First-principles data

formula, space group, experiment, method, K0 [GPa]
Nb4Fe4Si7, "I4/mmm, No. 139", -, r²SCAN, 192
Hf2MoIr, "Fm-3m, No. 225", -, r²SCAN, 201
CuNiF6, "R-3, No. 148", -, r²SCAN, 52
ScHfSn, "P63/mmc, No. 194", -, r²SCAN, 95
AgTaS2, P63mc, -, r²SCAN+rVV10, 112
Ba4In6O13, "Iba2, No. 45", -, r²SCAN, 114
Ga4SnO8, C2/m, -, r²SCAN+rVV10, 166
Sr2RuTaO6, "P4/mmm, No. 123", -, r²SCAN, 189
Pr2Pt2In, "P4/mbm, No. 127", -, PBEsol, 98
Al2GeSe, "I-42d, No. 122", -, r²SCAN, 63
Mg2GeO4, "C2/m, No. 12", Mg2GeO4 (Pnma): bulk modulus = 120 GPa (Brillouin spectroscopy), r²SCAN, 151
Ge2Se3, "R-3m, No. 166", -, r²SCAN+D4, 37